[r²SCAN] InP: InP with 3 P removed, in charge state +1, structure 6d76cd: energy from the start = -0.33 eV
[r²SCAN] Ba2BiNiO6 (Fm-3m): density = 7.78 g/cm³, energy above competing phases = 102 meV/atom, cohesive energy = 4.68 eV/atom, states at Fermi level = 0.12 per eV per atom
[VASP (PBEsol with hybrid band edges)] Ga-doped Ge (10^20 cm⁻³) grown at 900 °C (remark: in holes, at the solubility limit): log10 of the doping limit per cm³ = 20.67
[r²SCAN] H|Ge2|CH3 at +3% strain with 7.5×10¹² electrons per cm²: Stark shift of the gap = -20 meV, gate voltage = 0.973 V, capacitance-equivalent thickness = 2.21 nm
[r²SCAN] Tb2Al3C3H2 (R3m): density = 5.90 g/cm³, states at Fermi level = 0.162 per eV per atom
[r2SCAN+rVV10, against HSE06's band edges] CuSe2Cl (P21/c), interstitial H: defect's deepest level, from the nearer band edge = 0.53 eV, defect's donor level, below the conduction-band bottom = 0.53 eV, interstitial hydrogen's acceptor level above the valence-band top = 1.02 eV
[r2SCAN+rVV10] CsYZnSe3 (Cmcm), no spin: formation energy = -1.67 eV per atom
[r2SCAN+rVV10] MgSnI4 (P3m1), (0001) facet: surface energy = 0.10 J/m²
[our DFT code (PBE-D3)] (dimethylamino)difluorosilane at 400 °C: saddle energy on oxide = 0.16 eV, reaction energy on oxide = -0.54 eV, log10 of the selectivity for oxide = 2.92, log10 of the exposure that coats the hole, in Pa·s = 3.36, log10 of the slower surface's coated share = -2.44
[r²SCAN] Ir2ZnAl (Fm-3m): magnetic moment = 0.00 μB per atom
[r²SCAN] LaNi2B2 (I4/mmm), (103) facet, no spin: work function = 3.60 eV
[r2SCAN+rVV10] BiInF8 (P6_222): formation energy = -2.27 eV per atom
[r2SCAN+rVV10] MgI2 (P4_2/nmc): formation energy = -1.15 eV per atom; vs observed: MgI2 (P-3m1): formation enthalpy = -86.8 kcal/mol (298 K)
[r²SCAN] AcRh2Ge2 (I4/mmm), (001) facet: surface energy = 1.08 J/m²
[PBEsol] Si-face 3C-SiC(111) terminated with 2/3 H and 1/3 OLi under −0.5% strain (remark: counted from the hydrogen-terminated face): added surface stress = 0.0736 N/m
[PBE] CsAcOs4P4 (P4/mmm), (001) facet, another cut: surface energy = 0.48 J/m²
[r2SCAN+rVV10] Cs2Cu4O3 (C2/m), (001) surface: ionization energy = 2.01 eV
[PBE] LaAl2Ge2 (I4/mmm): volume = 20.8 Å³ per atom; vs observed: LaAl2Ge2 (P-3m1): volume = 22.43 Å³/atom (diffraction)
[r²SCAN] Zn2P2O7 (Pmn2_1): computed band gap = 4.93 eV
[DD-r2SCANH with spin-orbit coupling] CaIn2O4 (Fd-3m): excess of the least direct gap over the band gap by DD-r2SCANH = 0.00 eV
[r2SCAN+rVV10] PbHfO4 (P2/c), (010) facet: surface energy = 1.23 J/m²
[PBE] LaPd (Cmcm): formation energy = -0.81 eV per atom; vs observed: formation enthalpy = -150 kJ/mol, or -0.79 eV/atom (298 K, high temperature calorimetry)
[RPBE] LaIrCu4 (Cmmm), (110) facet: energy of CH4's fragments side by side in RPBE = -0.40 eV
[effective-mass theory with HSE06 parameters and dopant level, in ionisation statistics] GaP with 1×10¹⁴ cm⁻³ Mg at +0.6% strain: freeze-out temperature = 61.8 K
[r2SCAN+rVV10] WMo2O9 (P2_1/m): volume = 12.3 Å³ per atom
[r²SCAN] kyawthuite (BiSbO4): density = 8.31 g/cm³, energy above competing phases = -73 meV/atom, cohesive energy = 4.21 eV/atom
[r2SCAN+rVV10] zinc-blende ZnO, (110) facet: ionization energy = 6.09 eV; vs observed: ZnO (P63mc): ionisation energy = 7.3 eV (n-type, depends on adsorbed gases)
[r²SCAN] BaSr4O5 (I4/m) (remark: no self-trapped carrier was found): hole self-trapping energy = 0.00 eV
[r²SCAN] LaAu (Cmcm): volume = 27.7 Å³ per atom
[r2SCAN+rVV10] Cs2Pt3Si4 (Ibam), no spin: density = 6.92 g/cm³, cohesive energy = 4.77 eV/atom, states at Fermi level = 0.13 per eV per atom
[our DFT code (PBEsol)] HfO2: monoclinic HfO2 with 2 F and 1 Ti added, and 1 Hf and 1 O removed, structure eb3ad3: energy from the start = 0.23 eV
[PET-MAD, by classical dynamics] CsAg3S2 (C2/m), element: Ag, temperature: 600, vacancies: 0 (remark: an upper limit): log10 of Ag's tracer diffusion coefficient (or its upper limit) at 600 K in the perfect crystal, in dynamics under a universal potential = -7.79 cm²/s, log10 of Ag's ionic conductivity (or its upper limit) at 600 K in the perfect crystal, in dynamics under a universal potential = -2.42 S/cm